compound, space group, system, theory, remark, result, experiment
Ta-Pt-Al compound TaPtAl, F-43m, -, r2SCANh, -, atomic volume 18 A^3/atom, -
strontium calcium lead sulfide (Sr2Ca3PbS6), C2/m, -, HSE, -, theoretical band gap 3.3 eV, -
Ca3N2 (calcium nitride), P-1, -, r²SCAN, -, atomic volume 18 A^3/atom, -
YGa, Cmcm, -, r²SCAN, -, B0 72 GPa, -
AgBiS2, P4/mmm, -, r2SCAN+rVV10, -, atomic volume 22 A^3/atom, AgBiS2 (P-3m1): volume 22.79 Å³/atom (diffraction)
Zr-Ag-Hg compound Zr5AgHg2, I4/mmm, -, r²SCAN, -, E_form -0.1 eV/atom, -
CaAl2O4 (monocalcium aluminate), P2_1/m, -, "r2SCAN+U ΔSCF, scaled to measurement", -, energy of the first 4f→5d absorption band of Ce³⁺ 3.41 eV; emission energy Eem of the 5d → 4f transition of Ce³⁺ 3.06 eV, -
Mg2Si3O8, C2/m, -, r²SCAN, -, B0 195 GPa, -
Ni-Rh-Bi compound NiRh2Bi6, Pnnm, -, r²SCAN, -, atomic volume 25 A^3/atom, -
ordered Ta0.5Nb0.5Ni3, P-6m2, -, "a learned potential, on a structure that the potential relaxed and DFT didn't", -, "volume of the MLFF-optimized structure without DFT optimization 12.07 A^3/atom; MLIP formation energy (MLIP-relaxed structure, no DFT relaxation) -0.299 eV/atom; MLIP energy above competing phases (MLIP-relaxed structure, no DFT relaxation) 12 meV/atom", -
FeNiBiSbS2, P2_1, (1 1 0) surface, r2SCAN+rVV10, -, surface energy 0.8 J/m², -
potassium magnesium bromide (K2MgBr4), Pbam, -, r2SCAN+rVV10, -, net spin moment 0.0 μ_B/atom, -
ZrGe (zirconium monogermanide), Cmcm, slab: large, r²SCAN, -, r²SCAN adsorption energy of F -1.33 eV, -
scandium cobalt boride (ScCo4B4), P2/c, -, r²SCAN, the magnetic order is undecided, net spin moment 0.0 μ_B/atom, -
CuSbTe, P1, -, r²SCAN, -, atomic volume 27 A^3/atom, -
TlGaI4, P21/c, -, HSE, -, theoretical band gap 3.4 eV, -